PBE predicts that SbF3 (space group Fm-3m) (remark: without LO-TO splitting) has a highest zone-center phonon frequency of 342 cm-1.
PET-OMat-S (machine-learned potential) predicts that ordered Hf0.5Zr0.5N (space group P-6m2) (remark: without LO-TO splitting) has a highest zone-center phonon frequency of 626 cm-1.
PBE+D4 predicts that a free-standing 2D crystal of bismuth telluride (Bi2Te3) (in-plane ε_xx = ε_yy = +2.25%) (remark: without LO-TO splitting) has a highest zone-center phonon frequency of 141 cm-1.
revPBE+D3(BJ) gives hexagonal close-packed Ag ((0001) plane strained biaxially by -2%) (remark: without LO-TO splitting) a highest zone-center phonon frequency of 198 cm-1.
PET-OMAD-S (machine-learned potential) gives PbSnCdTe3 (space group I4mm) (remark: without LO-TO splitting) a highest zone-center phonon frequency of 121 cm-1.
MS2 predicts that rock-salt HfN (space group Fm-3m) (at 8 GPa) (remark: without LO-TO splitting) has a highest zone-center phonon frequency of 537 cm-1.
PET-OMat-S (machine-learned potential) predicts that erbium zirconium carbide (ErZrC4) (space group Pmmm) (remark: without LO-TO splitting) has a highest zone-center phonon frequency of 921 cm-1.
PBE gives titanium silicide (TiSi) (space group Cmmm) (uniaxial [010] strain of +2%, laterally clamped) (remark: without LO-TO splitting) a highest zone-center phonon frequency of 343 cm-1.
PBEsol predicts that ordered ZnS0.5Se0.5 (space group P3m1) ((0001) plane strained biaxially by -1.2%) (remark: without LO-TO splitting) has a highest zone-center phonon frequency of 337 cm-1.
LDA gives strontium cadmium oxide (SrCdO2) (space group R-3m) (fixed SrCaO2 cell) (remark: without LO-TO splitting) a highest zone-center phonon frequency of 432 cm-1.
GFN1-xTB (tight binding) gives TiS2 (space group P-3m1) (-1.5% biaxial strain in the (0001) plane) (remark: doubtful: it relaxed to a cell whose proportions differ from the given one's by over 8%; without LO-TO splitting) a highest zone-center phonon frequency of 317 cm-1.
GFN1-xTB (tight binding) predicts that ordered AlP0.125As0.875 (space group Pm) (remark: without LO-TO splitting) has a highest zone-center phonon frequency of 409 cm-1.
PET-MAD-S 1.6 (machine-learned potential) gives fluorite-type CoSi2 (remark: without LO-TO splitting) a highest zone-center phonon frequency of 306 cm-1.
Stillinger-Weber (force field) gives ordered ZnSe0.5Te0.5 (space group P-4m2) (uniaxial [110] strain of +2%, laterally clamped) (remark: without LO-TO splitting) a highest zone-center phonon frequency of 308 cm-1.
PET-OMat-S (machine-learned potential) gives yttrium scandium indium nitride (Y3Sc3InN7) (space group R3m) (remark: without LO-TO splitting) a highest zone-center phonon frequency of 586 cm-1.
MEAM (force field) gives intermetallic NiTi (space group P21/m) (remark: doubtful: it relaxed to a cell whose proportions differ from the given one's by over 8%; without LO-TO splitting) a highest zone-center phonon frequency of 309 cm-1.
r²SCAN predicts that indium aluminum arsenide (In2AlAs3) (space group I-4m2) (uniaxial [110] strain of -3%, laterally clamped) (remark: without LO-TO splitting) has a highest zone-center phonon frequency of 362 cm-1.
PET-OMAD-S (machine-learned potential) predicts that intermetallic CaHg2Bi2 (space group P-3m1) (remark: without LO-TO splitting) has a highest zone-center phonon frequency of 163 cm-1.
SevenNet-0 (machine-learned potential) predicts that zinc indium aluminum oxide (Zn2InAl3O8) (space group R-3m) (remark: without LO-TO splitting) has a highest zone-center phonon frequency of 666 cm-1.
PET-OMat-S (machine-learned potential) gives ordered Sn0.1Si0.4Ge0.5 (space group I-4m2) ((001) biaxial strain, ε_∥ = -3.6%, ε_⊥ = 0) (remark: without LO-TO splitting) a highest zone-center phonon frequency of 418 cm-1.
PBEsol predicts that alpha-quartz SiO2 (-2% strain applied along the [0001] axis) (remark: without LO-TO splitting) has a highest zone-center phonon frequency of 1136 cm-1. As measured, unstrained SiO2 (P3221) has a highest zone-centre phonon of 1157 cm⁻¹ (1.5 K, infrared reflectivity fit).
SevenNet-0 (machine-learned potential) predicts that MgSiO3 (space group C2/m) (+1.5% uniaxial strain along [010]) (remark: without LO-TO splitting) has a highest zone-center phonon frequency of 1004 cm-1. As measured, unstrained MgSiO3 (R-3) has a highest zone-centre phonon of 802 cm⁻¹ (powder, 293 K, Raman spectroscopy).
PBE gives HfSi5N8 (space group I-4) (remark: without LO-TO splitting) a highest zone-center phonon frequency of 936 cm-1.
SevenNet-0 (machine-learned potential) gives Al2S2Te (space group I41md) (remark: without LO-TO splitting) a highest zone-center phonon frequency of 430 cm-1.
PBEsol predicts that a free-standing 2D crystal of niobium selenide (NbSe2) (in-plane ε_xx = ε_yy = -0.5%) (remark: without LO-TO splitting) has a highest zone-center phonon frequency of 299 cm-1.
PBEsol gives ScBaBO3F2 (space group P-62c) (remark: without LO-TO splitting) a highest zone-center phonon frequency of 1245 cm-1.
SevenNet-l3i5+D3(BJ) (machine-learned potential) predicts that Sc5GaN6 (space group P2/m) (remark: without LO-TO splitting) has a highest zone-center phonon frequency of 688 cm-1.
PET-MAD-S 1.6 (machine-learned potential) predicts that cesium silver oxide (CsAgO) (space group I4/mmm) ((001) plane strained biaxially by -2%) (remark: without LO-TO splitting) has a highest zone-center phonon frequency of 503 cm-1.
MACE-MPA-0 (machine-learned potential) gives TaNbC2 (space group P-6m2) (remark: without LO-TO splitting) a highest zone-center phonon frequency of 479 cm-1.
PET-MAD-S 1.6 (machine-learned potential) predicts that cubic antiperovskite SnSr3O (remark: without LO-TO splitting) has a highest zone-center phonon frequency of 256 cm-1.
PBE gives half-Heusler ZnLiP ((001) plane strained biaxially by -1%) (remark: without LO-TO splitting) a highest zone-center phonon frequency of 369 cm-1. In the lab, unstrained ZnLiP (F-43m) shows a highest zone-centre phonon of 363 cm⁻¹ (Raman scattering).
PBE predicts that lanthanum indium nitride (LaIn2N3) (space group P-3m1) (remark: without LO-TO splitting) has a highest zone-center phonon frequency of 507 cm-1.